Ta [Im-3m], (110) surface, 9.3 Å film
functional: r2SCAN meta-GGA
electron work function: 4.94 eV
expt.: work function = 4.8 eV (bcc, (110) face)

Na2ThF6 [P-62m], (10-10) slab, 15.6 Å slab
functional: DFT (PBEsol)
CBM depth below vacuum: 1.32 eV